Computed values

## CuAu-ordered GaAs₀.₅Sb₀.₅ in P-4m2, ε_[001] = +3%, uniaxial
DFT-LDA results
strain energy per atom: 4.926 meV/atom
uniaxial tensile stress (negative in compression): 2.206 GPa

## C₄Ta₂TiV in C2/m, ε_[010] = -1.2%, uniaxial
PET-OMAD-S (machine-learned potential) results
volume per atom: 10.1 Å³ per atom

## Ni₃PdSi₂ in P-3m1, under 3 GPa pressure
LAK results
density of states within about 0.2 eV of the Fermi energy: 0.513 states/eV per atom

## Bi₂GeTe₄, atomically thin sheet
HSEsol results
calculated Eg: 1.31 eV

## hcp nickel in P6₃/mmc
r2SCAN meta-GGA results
volume per atom: 10.5 Å³ per atom
measured: Ni (Fm-3m): volume 10.94 Å³/atom (293 K, diffraction)

## TlCl (thallium chloride) in F-43m
CHGNet 0.3.0 (machine-learned potential) results
volume per atom: 46.8 Å³ per atom
measured: TlCl (Pm-3m): volume 29.68 Å³/atom (diffraction)

## BaHf₂O₆Sr in Cmmm
DFT (PBEsol) results
d_max from Ba to its first coordination shell: 3.122 Å

## MgSn7O8 in R3m
SevenNet-l3i5+D3(BJ) (machine-learned potential) results
formation energy per atom: -1.21 eV atom⁻¹